First-principles data

With HSE06, we obtain for Ge4SSeTe2 in Pm (under biaxial strain of -1.6% in the (001) plane) a computed energy gap of 0.51 eV. Calculations on InGa3N4 in P-4m2 (under biaxial strain of +2.4% in the (001) plane) with HSE06@PBE yield a computed energy gap of 1.97 eV. Experiment gives InGa3N4 (alloy, P63mc) a band gap of 2.55 eV (film, 105 nm, 295 K, optical transmission). Calculations on 2H-copper indium oxide (sheared by +2.4% between the [11-20] and [0001] axes) with PBE yield a computed energy gap of 0.23 eV. With LDA, we obtain for K2NiF4-type barium orthostannate (under biaxial strain of +1.5% in the (001) plane) a computed energy gap of 2.50 eV.